Calculations on Nb2Sn3Se10 (space group C2/m) with HSE06+D3(BJ) yield a calculated Eg (direct) of 0.457 eV. With DFT (PBEsol), we obtain for Sr₂PdH₄ (space group I4/mmm) a calculated Eg (direct) of 1.257 eV. Calculations on Ag₄In₄Se₅S₃ (space group P1) (-1% biaxial strain in the (001) plane) with evGW0@PBEsol yield a calculated Eg (direct) of 0.877 eV. Calculations on AlInB₈P₆Sb₄ (space group Pm) with HSE06 hybrid DFT yield a calculated Eg (direct) of 0.878 eV. Calculations on MgCd₆S₇ (space group R3m) (+1.5% biaxial strain in the (0001) plane) with MS2 yield a calculated Eg (direct) of 1.642 eV. Calculations on Ba3Ga3Si2SbO14 (space group P321) with HSE06 hybrid DFT yield a calculated Eg (direct) of 5.449 eV and a median ħω of optical transitions of 12.51 eV. With HSE06 hybrid DFT, we obtain for Cu₂ScIn₅P₄S₄ (space group I4̄2m) a calculated Eg (direct) of 1.525 eV. With BEEF-vdW, we obtain for Ba2GeO4 (space group I4/mmm) a calculated Eg (direct) of 2.601 eV. With r2SCAN+rVV10, we obtain for CdI₃ (space group C2) (+0.8% biaxial strain in the (100) plane) a calculated Eg (direct) of 2.244 eV. Calculations on perovskite SrBiO₃ (+3% biaxial strain in the (010) plane, other dimensions held) with M06-HF yield a calculated Eg (direct) of 7.567 eV and a median ħω of optical transitions of 12.47 eV. Calculations on Pb3ZrHf2O9 (space group Cm) with HSE06 hybrid DFT yield a calculated Eg (direct) of 4.120 eV. Calculations on RbLi₃S₂ (space group C2/m) (+2.25% biaxial strain in the (100) plane) with DFT (PBEsol) yield a calculated Eg (direct) of 2.968 eV. Calculations on Ba₂Ag₂ZrSe₄S (space group Cm) with BLYP yield a calculated Eg (direct) of 0.503 eV. With HLE17, we obtain for SrCuSeF (space group P4/nmm) (-1.5% biaxial strain in the (001) plane) a calculated Eg (direct) of 2.351 eV. As measured, SrCuSeF (P4/nmm) has an optical gap of 2.8 eV (at an unstated temperature, by optical transmission, on a film). Calculations on In4Ga2P5As (space group P3m1) (+1.5% uniaxial strain along [1-100]) with DFT (PBEsol) (remark: doubtful: the gap is so narrow that the bands may be crossed or inverted) yield a calculated Eg (direct) of 0.033 eV. Calculations on In₂GeF₆ (space group C2/m) (on the lattice of In2TiF6) with PBEsol+U yield a calculated Eg (direct) of 2.788 eV. Calculations on BiSbSeTe₂ (space group C2) with optB88-vdW yield a calculated Eg (direct) of 0.510 eV. With AM05, we obtain for β-BaHfP₂O₈ a calculated Eg (direct) of 4.395 eV. With HSE06 hybrid DFT, we obtain for CaSbO₃ (space group R3̄) (+3% shear strain between [11-20] and [0001]) a calculated Eg (direct) of 3.050 eV, a median ħω of optical transitions of 7.964 eV, an elastic strain energy of 2.284 meV atom⁻¹ and a shear stress τ of 1.776 GPa. With SOGGA11-X, we obtain for Cd₂Hg₃ZnS₆ (space group Cm) a calculated Eg (direct) of 2.953 eV. Calculations on NaPb₄Ta₃O₁₂ (space group Im3̄m) with MN12-SX yield a calculated Eg (direct) of 3.628 eV. With HSE06 hybrid DFT, we obtain for RbAsH₄ (space group C2) a calculated Eg (direct) of 3.436 eV. Calculations on CdHfF₆ (space group R3̄) with DFT-LDA yield a calculated Eg (direct) of 5.955 eV. With DFT (PBEsol), we obtain for Ba3SrPd2O6 (space group C2) a calculated Eg (direct) of 0.188 eV. With DD-RSH-CAM, we obtain for Sc2Si4O11 (space group P-1) (at 6 GPa) a calculated Eg (direct) of 8.350 eV. Calculations on Cs₂ZnSi (space group Cmcm) (-3% biaxial strain in the (001) plane) with HSEsol+SOC yield a calculated Eg (direct) of 1.026 eV and a hole conductivity effective mass (directional harmonic mean) of 0.552 m_e. With DFT (PBEsol), we obtain for Ca₈BiAsTe₄Br₂ (space group C222) a calculated Eg (direct) of 0.576 eV. Calculations on cubic BaTiO3 (space group Pm-3m) with GW (G0W0 from PBE) yield a calculated Eg (direct) of 3.187 eV. When it is measured, the band gap is 3.41 eV (thermal gap from high-temperature equilibrium conductivity (above 600 C), conductivity minimum vs PO2). Calculations on AlGaO₃ (space group C2/c) (-0.8% biaxial strain in the (001) plane) with HSE06 hybrid DFT yield a calculated Eg (direct) of 5.133 eV. When AlGaO3 (alloy, R-3c) is measured, the band gap is 6.45 eV (film, XPS energy-loss onset). Calculations on K₂MgCl₂I₂ (space group I4/mmm) (at 1 GPa) with GW (G0W0 from PBEsol) yield a calculated Eg (direct) of 6.059 eV and a median ħω of optical transitions of 10.44 eV. Calculations on zinc hexafluorotitanate (space group Fm3̄m) with r2SCAN meta-GGA yield a calculated Eg (direct) of 4.693 eV. With DSH, we obtain for Ga2S2Te (space group I41md) (+1% uniaxial strain along [100]) a calculated Eg (direct) of 3.570 eV.